At the PET-OMAD-S+D3(BJ) (machine-learned potential) level, CuYCl$_{4}$ [P2/m] shows a volume per atom of 22 Å^3/atom.

According to MACE-MPA-0+D3(BJ) (machine-learned potential), CdSnO$_{3}$ [C2/m] has a volume per atom of 14 Å^3/atom.

According to PET-MAD-S 1.6 (machine-learned potential), LaIr3Pb2 [P6/mmm] has a volume per atom of 21 Å^3/atom.

According to PET-OMat-S (machine-learned potential), ordered AlP$_{0.5}$As$_{0.5}$ [R3m] (-1% uniaxial strain along [1-100]) has a volume per atom of 22 Å^3/atom.

At the DFT-r2SCAN level, Fe [I4/mmm] shows a volume per atom of 11 Å^3/atom. In experiments on Fe (Im-3m), the volume is 11.73 Å³/atom (diffraction).

According to PET-OMat-S (machine-learned potential), YInSc$_{2}$O$_{6}$ [R32] (at 8 GPa) has a volume per atom of 12 Å^3/atom.

According to PET-MAD-S 1.6 (machine-learned potential), Hf2Nb3N5 [R-3m] has a volume per atom of 11 Å^3/atom.

According to MEAM (force field), MnCo [P$\bar{6}$m2] has a volume per atom of 11 Å^3/atom.

At the DFT-r2SCAN level, Ga$_{4}$Al$_{2}$N$_{3}$As$_{3}$ [P3m1] shows a volume per atom of 16 Å^3/atom.

At the DFT-PBE level, ordered Al$_{0.75}$Ga$_{0.25}$As [P$\bar{4}$3m] (+1.5% biaxial strain in the (111) plane) shows a volume per atom of 24 Å^3/atom.

According to optB88-vdW, Au [Fm$\bar{3}$m] has a volume per atom of 18 Å^3/atom. As measured, it has a volume of 16.96 Å³/atom (diffraction).

At the DFT-PBEsol level, InGa3O6 [Cm] shows a volume per atom of 12 Å^3/atom.

At the PBE+D3(BJ) level, AlBN$_{2}$ [P$\bar{3}$m1] (at 2 GPa) shows a volume per atom of 11 Å^3/atom.

At the PET-OMAD-S (machine-learned potential) level, CoPtSi$_{2}$ [P2$_{1}$] (+0.75% biaxial strain in the (010) plane) shows a volume per atom of 12 Å^3/atom.

According to DFT-PBE, LaTiO$_{2}$Se [P4/mmm] has a volume per atom of 17 Å^3/atom.

According to SevenNet-l3i5 (machine-learned potential), LiAg$_{2}$Ge [Fm$\bar{3}$m] has a volume per atom of 17 Å^3/atom. Experiment gives it a volume of 15.82 Å³/atom (diffraction).